{"compound": "In2Ga2SSe3", "space_group": "No. 156", "system": "neutral missing Ga atom (site 2 of 4), supercell of 48 atoms", "method": "r2SCAN+D3(BJ)", "remark": "doubtful: the moment doesn't fit the electron count, so bands are partly filled on this k-mesh", "total spin moment per cell [Bohr magnetons]": 0.625, "highest spin magnetic moment among all atomic sites [Bohr magnetons]": 0.046}
{"compound": "alpha-gallium(III) nitride", "method": "DFT (LDA)", "V/N [Å³/atom]": 11, "observed": "volume 11.52 Å³/atom (diffraction)"}